crystal	symmetry	case	functional	remark	ω_max(Γ) [cm⁻¹]	measured
In2Ga2SbN5	R3m	-	PET-OMat-S (machine-learned potential)	without LO-TO splitting	611	-
ordered ZnGa₀.₅Al₀.₅	C2/m	at 16 gigapascals	HISS	without LO-TO splitting	328	-
SiSe₂ (silicon diselenide)	P3̄m1	-	SevenNet-0+D3(BJ) (machine-learned potential)	without LO-TO splitting	412	SiSe2 (bulk chain structure of edge-sharing tetrahedra, Ibam): highest zone-centre phonon 515 cm⁻¹ (Raman)
high-pressure clinoenstatite (magnesium metasilicate)	-	-	PET-MAD-S 1.6 (machine-learned potential)	without LO-TO splitting	1042	MgSiO3 (R-3): highest zone-centre phonon 802 cm⁻¹ (powder, 293 K, Raman spectroscopy)